Within DFT (r2SCAN), ordered AlP0.375As0.25Sb0.375 (Cm) is found to have a theoretical widest DOS gap near the Fermi level EF of 0.821 eV and a theoretical E_LUMO − E_HOMO of 0.821 eV.
Within hybrid DFT (HSE06), a Lu-for-Ti substitution in baddeleyite-type titanium(IV) oxide (P21/c) (1 out of 8) is found to have a theoretical widest DOS gap near the Fermi level EF of 3.627 eV and a theoretical E_LUMO − E_HOMO of 0.000 eV. In the lab, undoped TiO2 (phase not stated) shows a band gap of 3.0 eV (bulk).
Within B3PW91, Sb substituting for Ca in K2NiF4-type Ca2SiO4 (I4/mmm) (1 in 10) (remark: doubtful: the run may have ended in a false, metastable or unconverged electronic or spin state) is found to have a theoretical widest DOS gap near the Fermi level EF of 3.653 eV and a theoretical E_LUMO − E_HOMO of 0.000 eV.
Bi4 Ge1 Te7 (P-3m1) was studied in rVV10, where its theoretical widest DOS gap near the Fermi level EF equals 0.375 eV and its theoretical E_LUMO − E_HOMO equals 0.375 eV. Experiment gives Bi4 Ge1 Te7 (P-3m1) a band gap of 0.21 eV (powder, temperature dependence of resistivity in the intrinsic region).
Within hybrid DFT (HSE06), Ba6 S1 Se5 (C2/m) is found to have a theoretical widest DOS gap near the Fermi level EF of 2.855 eV and a theoretical E_LUMO − E_HOMO of 2.855 eV.
A neutral Ga vacancy (site 1 of 2) in In4Ga3AlP8 (Cm) (32-atom cell) was studied in hybrid DFT (HSE06) (remark: doubtful: the moment doesn't fit the electron count, so bands are partly filled on this k-mesh), where its theoretical widest DOS gap near the Fermi level EF equals 0.879 eV, its theoretical E_LUMO − E_HOMO equals 0.000 eV, its total spin moment ms of the cell equals 1.5 μ_B and its maximum spin magnetic moment on a single atom equals 0.442 μ_B.
Within DFT (LDA), a S-for-Br substitution (next to 2 Ca and 1 Mn) in a sheet of calcium manganese bromide Ca2MnBr6 (1 out of 18) is found to have a theoretical widest DOS gap near the Fermi level EF of 1.146 eV and a theoretical E_LUMO − E_HOMO of 0.719 eV.
Within DFT-PBEsol, a Ga-for-Cd substitution in silver cadmium aluminum telluride AgCdAlTe3 (Cm) (1 out of 6) is found to have a theoretical widest DOS gap near the Fermi level EF of 0.233 eV and a theoretical E_LUMO − E_HOMO of 0.000 eV.